DFT results

Compound & Symmetry & System & Method & Calculated direct band gap [eV] & experiment \\
\hline
wurtzite BP & P63mc & +1% biaxial strain in the (0001) plane & HSE06 & 3.601 & BP (F-43m): smallest direct gap = 4.25 eV (film, photo- and electroreflectance) \\